## cubic perovskite barium zirconate
r2SCAN meta-GGA results
modulus of elasticity in shear: 101 GPa
modulus of elasticity in tension: 250 GPa
measured: shear modulus 103 GPa (cubic perovskite), Young's modulus 243 GPa

## Ca2BiF in P4/nmm
HSE06 hybrid DFT results
calculated smallest direct band-gap energy E$_{g}$,dir: 1.68 eV

## Ga$_{2}$GeN$_{4}$Zn in I$\bar{4}$2m
AMSET without the carriers' screening of phonons (r²SCAN's bands fitted to HSE06's, with spin-orbit coupling) results
polar optical phonon (POP) fraction of intrinsic hole scattering at 600 K: 94 %
AMSET peak σS² along the most favorable axis divided by σS² along the least favorable axis at equal p-type doping and 600 K: 1.0
(S²σ)_max for hole doping along the highest-PF axis (AMSET, T = 600 K): 18.0 μW/(cm K²)
hole conductivity σ$_{p}$ from AMSET (10¹⁹ holes/cm³, 600 K): 15 S/cm
hole mobility at p = 10¹⁹ cm⁻³ and 600 K (AMSET): 10 cm2/V·s

## ZnIn2SnP4 in I-4
r²SCAN+rVV10 results
V/N: 23.9 Å^3/atom

## Cl$_{7}$Dy$_{2}$Rb in Pnma
HSE06 hybrid DFT results
remark: 4f levels left out
calculated smallest direct band-gap energy E$_{g}$,dir: 5.84 eV
calculated band-gap energy (incl. SOC): 5.79 eV

## wurtzite-derived MoN$_{4}$Zn$_{3}$
Boltzmann equation in r²SCAN results
off-diagonal fraction κ$_{OD}$/κ$_{L}$ at 300 K (BTE, r2SCAN): 0.83 %
highest-to-lowest directional ratio of lattice thermal conductivity κ$_{l}$ at 300 K obtained by solving the BTE with r2SCAN force constants: 1.21
κ$_{lat}$ along the lowest-conductivity axis (T = 300 K, BTE, r²SCAN): 28.97 W/m-K
mean ratio of phonon line width to phonon frequency at 300 K (DFT-BTE, r2SCAN): 1.08 %
average lattice thermal conductivity at 300 K from the Boltzmann transport equation with r2SCAN: 31.49 W/m-K
mean phonon thermal conductivity κ$_{ph}$ at 300 K and 20 nm grain size calculated with the r2SCAN functional: 5.53 W/m-K

## alpha-manganese molybdate
r²SCAN+U+rVV10 results
ΔE$_{f}$: -2.02 eV atom⁻¹
measured: formation enthalpy -284.8 kcal/mol (298 K, solution calorimetry)

## KSc5Se8 in C2/m, (20-1) surface
r²SCAN+rVV10 results
remark: may be polar
surface energy γ: 0.56 J/m^2

## RbNbO(P2O7) in P21/c
G₀W₀@r²SCAN (with r²SCAN's spin-orbit coupling added) results
calculated smallest direct gap from G0W0 with spin-orbit coupling: 6.52 eV
calculated energy difference between the lowest direct and fundamental quasiparticle gaps (G₀W₀ including spin–orbit coupling): 0.00 eV

## Al$_{2}$Ga$_{2}$La in I4/mmm
r2SCAN meta-GGA results
bulk elastic modulus: 78 GPa

## CdCN2 in R-3m
r2SCAN meta-GGA results
aa component of the lattice thermal conductivity tensor at 300 K (BTE with r2SCAN force constants): 5.65 W/m-K
phonon thermal conductivity along b at 300 K from r²SCAN Boltzmann transport calculations: 5.65 W/m-K
r2SCAN BTE lattice thermal conductivity along c at 300 K: 9.33 W/m-K
phonon mean free path at 50% cumulative lattice thermal conductivity at 300 K (BTE, r2SCAN): 32.0 nm
r2SCAN-BTE orientationally averaged lattice thermal conductivity at 300 K in the isotopically pure limit: 6.93 W/m-K
four-phonon scattering rate of heat-carrying phonons normalized to their total rate at 300 K (Boltzmann equation, r2SCAN functional): 22.4 %

## CdIn$_{5}$S$_{8}$ in F$\bar{4}$3m
phonons alone in r²SCAN, at 300 K results
r2SCAN electron mean free path at 300 K, including any spin-orbit correction: 2.9 nm
electron-phonon resistivity ρ$_{e}$-ph at T = 300 K: 154.03 uOhm cm

## I$_{2}$SeTh$_{2}$ in R$\bar{3}$m
rev-vdW-DF2 results
V/N: 33.5 Å^3/atom

## AlIn$_{2}$N$_{3}$ in Cmc2$_{1}$
r²SCANh results
V/N: 13.5 Å^3/atom

## NbO$_{4}$Zr in C2/m
HSE06 hybrid DFT results
calculated energy band gap: 1.09 eV

## AgInSSe in I2$_{1}$2$_{1}$2$_{1}$
r2SCAN meta-GGA results
ΔE$_{f}$: -0.55 eV atom⁻¹

## AlGeO$_{3}$ in P$\bar{3}$1m, temperature: 300, grain: 20, mass of: Al, mass: 69.7
Boltzmann equation in r²SCAN, with Al's mass set to 69.7 results
average lattice thermal conductivity at 300 K for a grain size of 20 nm (BTE, r2SCAN, atomic mass of one element modified): 6.47 W/m-K

## Ta$_{5}$W in C2/m, (40$\bar{1}$) surface
r²SCAN+rVV10 results
surface energy γ: 3.22 J/m^2

## ordered ZnSe$_{0.8}$S$_{0.2}$ in R3m
strained cells' levels (r²SCAN, without spin-orbit coupling) results
DP constant for holes: 2.4 eV

## GaY$_{2}$ in Pnma, (103) surface
r²SCAN+rVV10 results
surface energy γ: 1.33 J/m^2

## O$_{13}$Sc$_{2}$Zr$_{5}$ in P1
HSE06 hybrid DFT results
calculated smallest direct band-gap energy E$_{g}$,dir: 5.54 eV
calculated band-gap energy (incl. SOC): 5.51 eV

## PrP5 in P21/m
r2SCAN meta-GGA results
ΔE$_{f}$: -0.66 eV atom⁻¹

## β-tantalum oxynitride in P2$_{1}$/c
DD-r²SCANH with spin-orbit coupling results
calculated energy band gap: 3.24 eV
measured: band gap 2.5 eV (approximate value)

## AlHNaP in P6$_{3}$mc
r²SCAN+rVV10 results
net magnetization: 0.00 Bohr magnetons per atom